First-principles data

formula & symmetry & case & theory & remark & result & observed \\
\hline
Cu2Au2Ag & C2/c & +1.5% biaxial strain in the (001) plane, other dimensions held & PET-OMat-S (machine-learned potential) & - & ΔE vs. the undeformed cell 5.480 meV atom⁻¹; average in-plane stress (tensile positive) 3.623 GPa & - \\
CaFeCoP$_{2}$ & I$\bar{4}$m2 & - & PBEsol & - & atomic volume 13.6 Å^3/atom & - \\
Ga2Al3P5 & C2 & - & r2SCAN & - & atomic volume 20.4 Å^3/atom & - \\
RbCdIrBr$_{4}$Cl$_{2}$ & C2 & - & PET-MAD-S 1.6 (machine-learned potential) & - & atomic volume 32.8 Å^3/atom & - \\
LaTaO4 & Cmc21 & +1.5% biaxial strain in the (100) plane & SG4 & - & atomic volume 13.8 Å^3/atom & unstrained LaTaO4 (Cmc21): volume = 13.70 Å³/atom (diffraction) \\
SiSe$_{2}$ & I$\bar{4}$2d & - & r2SCAN & - & atomic volume 26.4 Å^3/atom & SiSe2 (Ibam): volume = 28.28 Å³/atom (diffraction) \\
PbMnF$_{6}$ & R$\bar{3}$m & - & r2SCAN & without LO-TO splitting & ω$_{max}$(Γ) 620 cm⁻¹ & - \\
FeRhCoSi & F-43m & -1% uniaxial strain along [001] & r²SCAN+rVV10 & - & mean density of states in a window of roughly ±0.2 eV centred on E$_{F}$ 0.637 states/eV per atom; average Fermi velocity 3.623 10⁵ m/s; electron spin polarization in an energy window around E$_{F}$ -51.58 %; largest single-site spin moment (m$_{max}$) 3.251 μ_B; ΔE vs. the undeformed cell 0.468 meV atom⁻¹; uniaxial tensile stress (negative in compression) -1.402 GPa & - \\
B3 BeS & - & +2% biaxial strain in the (110) plane & WC & - & atomic volume 14.7 Å^3/atom & - \\
MgZr3As & Pm-3m & - & WC & without LO-TO splitting & ω$_{max}$(Γ) 397 cm⁻¹ & - \\
β-AuSe & - & +0.5% uniaxial strain along [001] & r²SCAN+D3(BJ)-ATM+SOC & - & atomic volume 23.9 Å^3/atom & unstrained AuSe (C2/m): volume = 23.02 Å³/atom (diffraction) \\
Ti$_{2}$Pt$_{2}$InSb & I$\bar{4}$2d & - & LDA & - & theoretical bandgap 0.70 eV & - \\
Cd$_{2}$HgS$_{2}$Te & I$\bar{4}$m2 & - & HSE06 & - & lowest zone-center optical phonon frequency (negative if imaginary) 37.31 cm⁻¹ & - \\
β-GaN & - & -3% biaxial strain in the (110) plane & PBEsol+D3(BJ) & - & atomic volume 11.2 Å^3/atom & unstrained GaN (P63mc): volume = 11.52 Å³/atom (diffraction) \\
Ba$_{3}$PtAu$_{2}$P$_{3}$ & R32 & - & PET-OMat-S (machine-learned potential) & - & shear modulus (VRH average) 28.61 GPa; E$_{Hill}$ 74.67 GPa; C11 112.0 GPa; C12 45.77 GPa; C13 43.73 GPa; C33 87.80 GPa & - \\
YRuSi & P$\bar{6}$m2 & - & LDA & doubtful: it relaxed to a cell whose proportions differ from the given one's by over 8% & mean density of states in a window of roughly ±0.2 eV centred on E$_{F}$ 0.855 states/eV per atom; average Fermi velocity 3.203 10⁵ m/s & - \\
ordered Sn$_{0.5}$Si$_{0.5}$P & I$\bar{4}$2d & - & vdW-DF & - & mean density of states in a window of roughly ±0.2 eV centred on E$_{F}$ 0.070 states/eV per atom; C11 103.2 GPa; C12 50.44 GPa; C13 36.57 GPa; C33 40.06 GPa; C44 23.80 GPa & - \\
Zn₃CdSSeTe₂ & Cm & - & PET-MAD-S 1.6 (machine-learned potential) & without LO-TO splitting & ω$_{max}$(Γ) 278 cm⁻¹ & - \\
MgTaZn$_{2}$ & Fm$\bar{3}$m & - & r2SCAN & - & mean density of states in a window of roughly ±0.2 eV centred on E$_{F}$ 0.837 states/eV per atom; average Fermi velocity 3.411 10⁵ m/s; Drude ħω_p (rms average over x, y and z) 4.906 eV; orientation-averaged ρλ product 8.515 10⁻¹⁶ Ω m² & - \\
GaAlAsSb & P3m1 & - & LDA & - & hole eff. mass (directional harmonic avg.) 0.138 mₑ & - \\
rhombohedral Sb$_{2}$Te$_{3}$ & - & +3.6% shear strain between [1-100] and [11-20] & r²SCAN+D3(BJ) & - & lowest zone-center optical phonon frequency (negative if imaginary) 46.35 cm⁻¹ & - \\
NaErSe$_{2}$ & R$\bar{3}$m & - & HSE12s & doubtful & theoretical bandgap 2.66 eV & - \\
BaZnAsF & P4/nmm & - & PET-OMAD-S (machine-learned potential) & - & B$_{0}$ 51 GPa & bulk modulus = 56 GPa (powder, synchrotron XRD in a diamond anvil cell to 17.5 GPa) \\
eta-AuSn4 & Ccce & +1.6% uniaxial strain along [001] & r²SCAN+SOC & - & atomic volume 25.6 Å^3/atom & unstrained AuSn4 (Aea2): volume = 24.84 Å³/atom (diffraction) \\
Ag$_{4}$Cu & I4/mmm & - & HSE06 & - & E$_{f}$ 0.03 eV/atom & - \\
Sc$_{8}$In & I4/mmm & - & PET-OMat-S (machine-learned potential) & - & lowest zone-center optical phonon frequency (negative if imaginary) 105.5 cm⁻¹ & - \\
ordered Mg$_{0.4}$Cd$_{0.6}$S & Cm & - & r2SCAN & - & atomic volume 24.2 Å^3/atom & - \\
Mg3ZnO4 & C2/m & +0.75% biaxial strain in the (100) plane & PBEsol & without LO-TO splitting & ω$_{max}$(Γ) 542 cm⁻¹ & - \\
Al5AsSb4 & Imm2 & at 1 GPa & r2SCAN & - & a-axis lattice constant 4.279 angstrom; lattice parameter b 21.40 angstrom; unit cell dimension c 6.037 angstrom; density 4.185 g/cc; average distance from each atom to its closest neighbor 2.580 angstrom; shortest Sb nearest-neighbour distance 2.643 angstrom & - \\
IrAgCu$_{2}$ & P4/mmm & at 5 GPa & HISS & without LO-TO splitting & ω$_{max}$(Γ) 234 cm⁻¹ & - \\
WS$_{3}$ & P4/ncc & - & PET-MAD-S 1.6 (machine-learned potential) & doubtful: it relaxed to a cell whose proportions differ from the given one's by over 8% & atomic volume 22.6 Å^3/atom & - \\
Cd$_{4}$PbS$_{4}$Se & R3m & on the lattice of Cd4HgS4Se & PET-OMat-S (machine-learned potential) & without LO-TO splitting & ω$_{max}$(Γ) 304 cm⁻¹ & - \\